Calculated properties

Compound, Symmetry, Functional, Remark, Formation enthalpy [eV/atom], measured
Ag3Sb, #59, PBE+D3(BJ), doubtful: it includes the strain energy of another functional's geometry, 0.02, "formation enthalpy = -0.5199 kJ/mol, or -0.001347 eV/atom (powder)"
Fe11CrSi4, #166, DFT (PBE), -, -0.31, -
NbSiC2, #160, PET-OMAD-S (machine-learned potential), -, 0.11, -
NaBaVO4, P3m1, PBE+U, -, -2.74, -
AlGaAsSb, #160, DFT (r2SCAN), doubtful: it includes the strain energy of another functional's geometry, -0.38, -
SnHg2MgO5, #156, revPBE+D3(BJ), doubtful: it includes the strain energy of another functional's geometry, -0.87, -
MoTiS4, #187, BLYP, doubtful: it includes the strain energy of another functional's geometry, -0.90, -
Zn8S4Se3Te, P3m1, DFT (r2SCAN), -, -0.84, -